orthorhombic MgCdSn2O4 (Amm2)
functional: MACE-MPA-0 (machine-learned potential)
remark: doubtful: it relaxed to a cell whose proportions differ from the given one's by over 8%
lowest ω_opt(Γ) (< 0 if imaginary): -40.22 1/cm

orthorhombic ordered Ta0.5Nb0.5N (Imm2)
functional: LAK
atomic volume: 11.3 Å3/atom

trigonal ZnGeNAs (P3m1), at a pressure of 2.5 GPa
functional: PBE+D3
electronic density of states near the Fermi level (within about 0.2 eV): 0.504 states/eV per atom

rhombohedral Lu4Ti3O12 (R-3)
functional: DFT-r2SCAN
CBM effective mass: 1.45 m_e

1T-hafnium disulphide (P-3m1), (0001)-plane biaxial strain: -3%, cell clamped out of plane
functional: PBE+D3(BJ)
mean nearest-neighbour distance: 2.518 Å
shortest Hf–X distance (X in the first shell): 2.518 Å
longest Hf bond length in the first coordination shell: 2.518 Å

InNi3 (I4/mmm)
functional: DFT-PBE
remark: doubtful
electronic density of states near the Fermi level (within about 0.2 eV): 1.079 states/eV per atom

antifluorite dipotassium telluride
functional: LDA (VWN)
CBM effective mass: 0.28 m_e

anti-NiAs-type niobium mononitride, relaxed from the NiAs structure type
functional: DFT-PBEsol
atomic volume: 10.6 Å3/atom
experimental value: volume 10.55 Å³/atom (diffraction)

orthorhombic VNbTa2Si2 (Amm2), at a pressure of 6 GPa
functional: rSCAN
atomic volume: 15.2 Å3/atom

trigonal Ga3AlIn2N6 (P31m), -3% uniaxial strain parallel to [1-100]
functional: DFT-r2SCAN
a: 5.586 Å
c-axis length: 5.360 Å
calculated density: 6.182 g/cm³
mean nearest-neighbour distance: 1.939 Å
shortest Ga–X distance (X in the first shell): 1.935 Å
longest Ga bond length in the first coordination shell: 2.007 Å

orthorhombic W3VS8 (Imm2)
functional: PBE+D3(BJ)
electronic density of states near the Fermi level (within about 0.4 eV): 0.237 states/eV per atom

murashkoite (iron(III) phosphide)
functional: r²SCAN+rVV10
electronic density of states near the Fermi level (within about 0.4 eV): 0.173 states/eV per atom
highest spin moment of any atom: 1.273 μB
experimental value: ordered moment 0.46 μB (for Fe, 4.2 K, Fe I site)